| Compound | Symmetry | System | Method | Result | experiment |
|---|---|---|---|---|---|
| Sr2AgInP2H2 | No. 53 | - | r2SCAN meta-GGA | mass density 4.88 g/cm^3; atomisation energy per atom 3.20 eV atom⁻¹ | - |
| Ca2IrO4 | No. 189 | - | r2SCAN meta-GGA | average volume per atom 12.0 Å^3/atom | volume 11.70 Å³/atom (diffraction) |
| Mg3B5C | No. 187 | spin-orbit: if heavy | r2SCAN with the coupling to phonons | r2SCAN electronic specific heat coefficient γ, including any spin-orbit correction 5.01 mJ/(mol K²) | - |
| Sc2Mg3Ti2B12N | No. 160 | - | r2SCAN meta-GGA | ΔEf -0.75 eV atom⁻¹ | - |
| InS | No. 160 | - | HSE06 hybrid DFT | theoretical band-gap energy 1.66 eV | InS (Pnnm): band gap 1.9 eV (single crystal, 300 K, optical measurements) |
| Be2GaO2(BO3) | No. 74 | - | r2SCAN meta-GGA | shear elastic modulus 107 GPa; modulus of elasticity 273 GPa | - |
| LiGa3Sb2S2 | No. 115 | - | r2SCAN meta-GGA | mass density 4.47 g/cm^3; energy above the convex hull of competing phases 107 meV/atom; atomisation energy per atom 3.24 eV atom⁻¹ | - |
| Rb2Zn5O6 | No. 115 | - | HSE06 hybrid DFT | average volume per atom 14.8 Å^3/atom | - |
| Zr3TiN4 | I4/mmm | spin-orbit: if heavy | r2SCAN with the coupling to phonons | r2SCAN electronic specific heat coefficient γ, including any spin-orbit correction 14.90 mJ/(mol K²) | - |
| TlAgBi2SnS5 | R3m | - | r2SCAN+rVV10 | ΔEf -0.41 eV atom⁻¹ | - |
| MgAu2ThS4 | C2/c | - | HSE06 hybrid DFT | theoretical band-gap energy 3.04 eV | - |
| FeB2P3O12 | No. 5 | - | r2SCAN+U | theoretical band-gap energy 3.01 eV | - |